Simulation summary

orthorhombic B1 Br1 H5 N1 (Cmc2_1), in the BNH5Cl lattice
functional: HSE06+D3
mean distance to the nearest neighbour: 1.218 Å
mean distance from the Br site to its first shell of neighbours: 2.065 Å

ZnWO4 (P2/c), +2% biaxial strain in the (010) plane, other dimensions held
functional: DFT-r2SCAN
mean in-plane stress, positive in tension: 7.114 GPa

orthorhombic Co1 Ni2 Pt3 Si3 (Imm2)
functional: HISS
calculated band gap: 0.00 eV

tetragonal Ag1 Al1 Li1 S4 Sc1 (I-4)
functional: PET-OMat-S (machine-learned potential)
remark: without LO-TO splitting
top optical phonon: 411 cm⁻¹

CsPbBr3 (P4/mbm), -1.2% biaxial strain in the (001) plane
functional: DFT-PBEsol
hole mass (harmonic mean over directions): 0.204 m_e
energy relative to the unstrained cell: 1.418 meV/atom
mean in-plane stress, positive in tension: -0.464 GPa
experiment: unstrained CsPbBr3 (Pnma): hole mass 0.24 m_e (single crystal, angle-resolved photoelectron spectroscopy)

MnVSe3 (P21/m), +1.5% biaxial strain in the (001) plane
functional: HSE12s
calculated band gap: 0.00 eV

InNi4 (Immm)
functional: DFT-r2SCAN
net moment: 0.37 μB per atom

trigonal Ca2 Se3 Y1 (P-3m1)
functional: DFT (LDA)
remark: doubtful: it includes the strain energy of another functional's geometry
energy of formation: -2.02 eV per atom

tetragonal Cd1 Mg1 S1 Te1 (I-4m2), pressurized to 6 GPa
functional: DFT-r2SCAN
change in volume: -7.649 %

palmierite-type strontium orthovanadate, (10-10) biaxial strain, ε = +1%
functional: DFT (LDA)
remark: doubtful
mean electron mass: 1.80 electron masses

monoclinic Cu1 N2 O8 Sr2 (C2/m)
functional: DFT-HSE06
energy of formation: -1.19 eV per atom

orthorhombic Mg1 Se2 Sn1 (Pmc2_1)
functional: DFT-PBEsol
mean electron mass: 0.54 electron masses

triclinic C14H10In2Cl4O4 (P-1)
functional: DFT (LDA)
remark: doubtful
hole mass (harmonic mean over directions): 4.438 m_e

α-nitrogen (N)
functional: HSE06+D3
remark: doubtful: the pseudopotential, basis or grid may have caused an error
lattice constant a: 5.546 Å
density: 1.091 g/cm³
experiment: a = 5.67 Å (simple cubic, 21 K), density 1.026 g/cm³ (solid, solid, low temperature)

trigonal Al1 As2 Bi1 Ga2 (P3m1)
functional: DFT-r2SCAN
density: 5.651 g/cm³
mean distance to the nearest neighbour: 2.519 Å
lattice constant a: 4.156 Å
lattice constant c: 20.64 Å
mean distance from the Bi site to its 4 nearest neighbours: 2.665 Å

orthorhombic Ga1 In1 Mo2 O8 (Imm2), pressurized to 7.5 GPa
functional: MN15-L
calculated band gap: 0.00 eV

hexagonal molybdenum(IV) selenide (MoSe2) (P-6m2), pressurized to 1 GPa
functional: SOGGA11
calculated band gap: 1.03 eV
experiment: MoSe2 (2H, P63/mmc) at ambient pressure: band gap 1.1 eV (indirect, bulk)

tetragonal Ag1 Br1 O1 Pb1 (P4/nmm)
functional: rVV10
remark: doubtful: the gap is so narrow that the bands may be crossed or inverted
calculated smallest direct gap: 0.017 eV

cubic plumbous oxide (PbO) (F-43m)
functional: DFT-HSE06
calculated band gap: 1.03 eV
experiment: PbO (α, P4/nmm): band gap 1.96 eV (direct)

trigonal Ge1 O6 Ta1 Y1 (P312), (0001) biaxial strain, ε = -3%
functional: DFT-HSE06
remark: doubtful
hole mass (harmonic mean over directions): 1.872 m_e

tetragonal Cu3 Ta2 (I4/mmm)
functional: RPA@r2SCAN
energy of formation: 0.13 eV per atom

triclinic C8H6O4 (P-1)
functional: HSE06+D3(BJ)
lowest optical phonon at the zone centre (negative if imaginary): 60.77 cm⁻¹

trigonal Cr1 O6 Rb1 Te1 (P312)
functional: mBJ
remark: doubtful
mean electron mass: 7.52 electron masses

W8SiC3 (R-3m)
functional: SevenNet-l3i5 (machine-learned potential)
energy of formation: 0.23 eV per atom